At the DFT-r2SCAN level, Au2Ni (space group C2/m) (at 16 GPa) (remark: doubtful) shows a cell volume per atom of 14 Å³ per atom.

At the r2SCAN+D3(BJ) level, Pt4S5Te3 (space group Pm) shows a distance from tellurium to the closest atom in its first coordination shell of 2.626 Å and a maximum distance from Te to its first-shell neighbors of 2.646 Å.

At the rev-vdW-DF2 level, W3VS7Te (space group P3m1) (spins alternating (0001) planes) shows a density of states within about 0.4 eV of the Fermi energy of 0.205 states/eV per atom, a max. atomic spin moment ms of 0.648 μ_B and an energy relative to the ferromagnetically initialized configuration of -0.68 meV per V atom.

According to LDA (VWN), MgMnNb6 (space group Pm-3) (-2.4% [111] uniaxial strain) (remark: doubtful: the average over energy may be far from the value at the Fermi level itself, and can even change the other way) has a density of states within about 0.2 eV of the Fermi energy of 0.768 states/eV per atom.

At the vdW-DF3-opt1 level, wurtzite HgS (space group P63mc) shows a cell volume per atom of 26 Å³ per atom. Experiment gives HgS (F-43m) a volume of 25.05 Å³/atom (diffraction).

According to DFT-r2SCAN, CuNi2Co7 (space group P3m1) (-3.6% [0001] uniaxial strain) has a density of states within about 0.2 eV of the Fermi energy of 0.678 states/eV per atom, an electron spin polarization in an energy window around EF of -61.40 %, a max. atomic spin moment ms of 1.847 μ_B, an elastic strain energy of 16.02 meV per atom and a uniaxial tensile stress (negative in compression) of -13.07 GPa.

According to DFT-r2SCAN, rhombohedral LaAlO3 (space group R-3c) (+2.4% shear strain between [1-100] and [11-20]) has a reciprocal of the direction-averaged inverse hole effective mass of 1.501 m₀, an elastic strain energy of 2.146 meV per atom and a shear stress of 2.891 GPa.

According to DFT-r2SCAN, Lu2SbBi (space group R-3m) has a bulk elastic modulus of 64 GPa.

According to DFT-PBEsol, Al6NiTi (space group C2) (-1.6% [100] uniaxial strain) has a cell volume per atom of 15 Å³ per atom.

At the DFT-PBEsol level, perovskite NiKF3 (space group Pm-3m) (under biaxial strain of +1.5% in the (001) plane, other dimensions fixed) (remark: doubtful) shows an effective mass of electrons of 2.25 m₀.

At the HSE03 level, Al2AuLiSe4 (space group I-42m) shows an effective mass of electrons of 0.21 m₀.

According to DFT-PBEsol, Ta4BaC6 (space group P4/mmm) has a formation enthalpy of 0.6 eV per atom.